Computed values

B1 aluminum nitride
functional: B1WC
calculated lowest direct bandgap: 7.230 eV
experimental value: AlN (F-43m): smallest direct gap 5.93 eV (film, spectroscopic ellipsometry)

HgZn2S3 (R3m)
functional: PET-OMat-S+D3(BJ) (machine-learned potential)
volume per atom: 21 Å³ per atom

ZrTi2Se6 (R-3), +1.5% equibiaxial strain in (0001)
functional: rVV10
near-Fermi-level density of states (DOS, window half-width ≈ 0.2 eV): 0.274 states/eV per atom
strain energy Es: 3.660 meV/atom
half-trace of the in-plane stress tensor (compression negative): 1.646 GPa

HgPb2I4 (C2/m)
functional: rev-vdW-DF2
direction-averaged hole mass mh (harmonic mean): 0.712 m_e
isotropic shear modulus μ (Hill approximation): 3.16 GPa
VRH-averaged elastic modulus E: 8.06 GPa
Poisson's ratio (Hill): 0.273
polycrystalline longitudinal elastic wave velocity vl: 1.370 km/s